Simulation summary

Q: What does LDA give for Nb3MoRu2 [P4/mmm] (-2% biaxial strain in the (001) plane)?
A: The mean density of states in a window of roughly ±0.2 eV centred on EF is 0.822 states/eV per atom.

Task: estimate the PBEsol result for orthorhombic Cu2CdGeTe4 [Ama2].
Answer: atomic volume 28.1 Å³ per atom

Q: What does LDA give for orthorhombic Mg2AlSi2 [Immm] (uniaxial [010] strain of +1.6%)?
A: The atomic volume is 18.0 Å³ per atom.

Q: What does PBEsol give for rhombohedral Al3BP4 [R3m]?
A: The direction-averaged hole mass mh (harmonic mean) is 0.336 mₑ.

Task: estimate the PBEsol+D3 result for Se2I [C2/m].
Answer: formation energy per atom -0.16 eV atom⁻¹

Q: What does HSE06 give for tetragonal MoRh [P4/mmm] ((001) in-plane biaxial strain of -2.4%)?
A: The mean density of states in a window of roughly ±0.2 eV centred on EF is 0.416 states/eV per atom and the average Fermi velocity is 8.897 10⁵ m/s.

Task: estimate the r²SCAN+D3(BJ) result for MgCu2F12 [P-4m2] (at 1 GPa).
Answer: a-axis lattice constant 5.551 Å, c-axis length 5.982 Å, mass density 3.417 g/cc, average nearest-neighbor distance 1.805 Å, min. Cu–1NN distance 1.738 Å and longest Cu–neighbour distance in the first coordination sphere 1.788 Å

Q: What does r2SCAN give for monoclinic YSc2Al2N5 [C2/m]?
A: The CBM effective mass is 0.41 mₑ.

Task: estimate the r2SCAN result for orthorhombic CsHg2TlTe4 [I222].
Answer: θD from the mean sound velocity 96.60 K

Task: estimate the PBEsol result for monoclinic AuSi4P2 [C2/m].
Answer: mean density of states in a window of roughly ±0.2 eV centred on EF 0.286 states/eV per atom

Task: estimate the r²SCAN+D3(BJ) result for C5H5ClIN [P21/m].
Answer: atomic volume 14.0 Å³ per atom
As measured, it has a volume of 14.63 Å³/atom (295 K, diffraction).

Q: What does r2SCAN give for monoclinic Hf2ZrTiSi4 [Pm] (uniaxial [100] strain of -1.5%)?
A: The mean density of states in a window of roughly ±0.2 eV centred on EF is 0.232 states/eV per atom, the total energy per atom referenced to zero strain is 3.419 meV per atom and the uniaxial stress (tension positive) is -4.407 GPa.